Simulation summary

Calculations on the (010) surface of SnSi2Ge3 [Cm] (6.1 Å film, hydrogen-capped) with HSE06 yield a calculated smallest direct gap of 2.132 eV.
Calculations on a (110)-cut slab of Al1 P1 (approx. thickness 10 Å, N instead of the outermost P) with PBE yield a calculated smallest direct gap of 0.364 eV.
With revPBE+D3(BJ), we obtain for the (100) surface of In3PAsSb [Imm2] (10.9 Å film) a calculated smallest direct gap of 0.602 eV.
With HSE06, we obtain for a Ga1 N4 Sc1 Y2(11-20) slab [R3m, No. 160] (4.9 Å thick film) a calculated smallest direct gap of 1.651 eV.
Calculations on a C1 O4 Sn1(1 0 0) slab [I-4, No. 82] (4.8 Å thick film) with HSE06@PBE yield a calculated smallest direct gap of 3.864 eV.
With PBE, we obtain for a Si5 Sn1(11-20) slab [P3m1, No. 156] (H-passivated thin film, t = 6.0 Å) a calculated smallest direct gap of 1.482 eV.
Calculations on a La1 O8 Si2 Ta1(1 0 0) slab [I-4m2, No. 119] (10.3 Å thick film) with HSE06@PBE yield a calculated smallest direct gap of 5.012 eV.
With r2SCAN, we obtain for the (11-20) surface of LaAlH6 [R-3m] (16.1 Å film) a calculated smallest direct gap of 3.196 eV.
With vdW-DF-cx, we obtain for a zinc blende SnGe(1 1 0) slab (H-passivated thin film, t = 6.5 Å) a calculated smallest direct gap of 1.141 eV.
With PBEsol, we obtain for an In1 N2 Sc1(0 0 1) slab [I41/amd, No. 141] (9.1 Å thick film) a calculated smallest direct gap of 0.796 eV.
With PBE+D3(BJ), we obtain for Cd2 S3 Zn1 [P3m1, No. 156] a calculated smallest direct gap of 1.161 eV.
Calculations on Ca1 Cl1 H1 [P63/mmc, No. 194] with HSE06@PBE yield a calculated smallest direct gap of 5.053 eV.
With PBE, we obtain for a Br1 K1 O3(11-20) slab [R3m, No. 160] (12.1 Å thick film) a calculated smallest direct gap of 4.296 eV.
Calculations on an Al1 N2 Sc1(0 0 1) slab [I41/amd, No. 141] (6.3 Å thick film) with rev-vdW-DF2 yield a calculated smallest direct gap of 1.449 eV.
With PBEsol, we obtain for the (1 0 0) surface plane of low cristobalite (SiO2) (7.5 Å thick film) a calculated smallest direct gap of 5.651 eV. In experiments on bulk SiO2 (P42/mnm), the optical gap is 8.75 eV (single crystal, 290 K, optical absorption threshold).
Calculations on a (10-10)-cut slab of Te1 Zn1 (slab thickness of about 11 Å) with HSE06@PBE yield a calculated smallest direct gap of 2.371 eV.